Computed values

| Crystal | Space group | System | Theory | Remark | Result | observed |
|---|---|---|---|---|---|---|
| β-CrPO4 | Cmcm | neutral Va(O), site 8f at 0 0.25 0.04, O-rich | r²SCAN+U | - | E_f 4.53 eV | - |
| LaCN2F(100) slab | Cmcm | LaCN2F-terminated, with LaCN2F beneath | DFT-r2SCAN | - | directionally averaged tensile surface stress 0.7 N/m | - |
| cubic In2O3 | - | (Zr(In) + Va(In)) complex | DFT-r2SCAN | - | Eb (> 0 is attractive) for Zr(In)^{+} + Va(In)^{3-} ⇌ (Zr(In)–Va(In))^{2-} 1.56 eV | - |
| La2SbN(100) slab | P4/nmm | La2SbN-terminated, with La2SbN beneath | r²SCAN+rVV10 | - | directionally averaged tensile surface stress 1.5 N/m | - |
| LaCu2O4 | I41/a | (211) surface, ending in O over LaO, from the bulk band edges | DFT-HSE06 | - | E_vac − E_VBM 6.15 eV | - |
| AlBa3F9 | Pnma | Si(Al) | r²SCAN with HSE06 band edges | - | zero-phonon line (ZPL) for hole capture at q = -3 6.84 eV; reorganization energy for hole capture by the q = -3 defect 1.51 eV; average phonon energy ⟨ħω⟩ for hole trapping at a defect of charge -3 38 meV; Huang–Rhys factor S (lower bound, hole capture, q = -3) 40.0; classical nonradiative hole-trapping barrier (defect charge -3 before capture) 4.69 eV; Eem (radiative h⁺ capture, initial charge -3) 5.33 eV | - |
| ZrSiO4 | I41/amd | self-trapped electron | DFT-r2SCAN | - | EST 0.57 eV; level position below the CBM 1.35 eV; lattice deformation energy 0.78 eV; migration barrier 0.19 eV | - |
| B2 ScRu | Pm-3m | - | DFT-r2SCAN | - | volume 16.3 Å³/atom | volume = 16.43 Å³/atom (diffraction) |
| ordered SrZr0.5Ti0.5O3(001) slab | I4/m | ZrTiO4-terminated, with Sr2O2 beneath, from the bulk band edges | DFT-HSE06 | - | E_vac − E_VBM 6.58 eV | - |
| MgBi2S4 | C2/m | Va(S), site 4i at 0.17 0 0.68, in the growth that favours it most | r²SCAN with HSE06 band edges | further charges may be stable | formation energy in the +2 charge state with the Fermi level at the valence band maximum -1.21 eV; formation energy in the +1 charge state with the Fermi level at the valence band maximum 0.24 eV; formation energy in the 0 charge state with the Fermi level at the valence band maximum 1.41 eV | - |
| ferroelectric orthorhombic HfO2 | - | (Mg(Hf) + Ti(Hf)) complex | DFT-r2SCAN | the host may rearrange around Mg_Hf–Ti_Hf(0) | transition level (0/2-) above Ev 0.63 eV | - |
| In2TeO6 | P321 | Va(O), site 6g at 0.13 0.59 0.27 | DD-RSH-CAM | further charges may be stable | double donor level (2+/+) above Ev 3.11 eV; double donor level (2+/+) below Ec 1.32 eV; donor level (+/0) above Ev 3.31 eV; donor level (+/0) below Ec 1.12 eV | - |
| Ga2SiS | I-42d | Si(Ga) | DD-RSH-CAM | - | transition level (+/-) above Ev 1.70 eV; transition level (+/-) below Ec 0.43 eV | - |
| SnSO4(011) slab | P-1 | Sn-terminated, with 2 O beneath, from the bulk band edges | DFT-HSE06 | - | E_vac − E_VBM 5.47 eV | - |
| AgPt5Si(101) slab | P4/mmm | terminated by a half-occupied layer of Pt, with Pt and AgSi beneath and, on the other side, terminated by a half-occupied layer of Pt, with Pt and Pt beneath | DFT-r2SCAN | - | γ_avg 1.78 J/m^2; average isotropic surface stress (positive = tensile) 1.4 N/m | - |
| Ba4CaCu2O9C | Amm2 | neutral Va(Cu), site 2b at 0.5 0 0.27, Cu-rich | DFT-r2SCAN | Its Cu is formally divalent, but has no moment here. Opposed spins weren't tried, and may lie lower and have a far wider gap, so this state and its values may be false | E_f 1.99 eV | - |